How well do first-principles methods describe C4H10N10O8P2Zn3 (C2/c)?

Volume: calculated: r²SCAN+rVV10 9.62 Å³/atom | lab: 9.89 Å³/atom (296 K, diffraction); 9.92 Å³/atom (296 K, diffraction)